Computed values

Compound & Space group & Case & Functional & Remark & Highest zone-center phonon frequency [cm⁻¹] & expt. \\
\hline
BaTa2Se6 & P-31m & - & DFT-PBEsol & without LO-TO splitting & 229 & - \\
ordered W0.75Mo0.25 & P4/mmm & - & DFT-PBEsol & without LO-TO splitting & 247 & - \\
Ga5N2P2As & Imm2 & - & DFT-PBEsol & without LO-TO splitting & 497 & - \\
TaRu3 & P63/mmc & - & SevenNet-l3i5 (machine-learned potential) & without LO-TO splitting & 205 & - \\
La2InCuSi2 & P-6m2 & - & DFT-PBEsol & without LO-TO splitting & 376 & - \\
PdF4 & Fdd2 & (001) in-plane biaxial strain of +0.8% & DFT-r2SCAN & without LO-TO splitting & 668 & - \\
MgMo2O4 & Fd-3m & at 6 GPa & DFT-r2SCAN & without LO-TO splitting & 779 & - \\
1T-PdSe2 & - & uniaxial [0001] strain of +2%, laterally clamped & DFT-HSE06 & without LO-TO splitting & 249 & unstrained PdSe2 (orthorhombic puckered pentagonal layered, Pbca): highest zone-centre phonon 271.5 cm⁻¹ (300 K, Raman) \\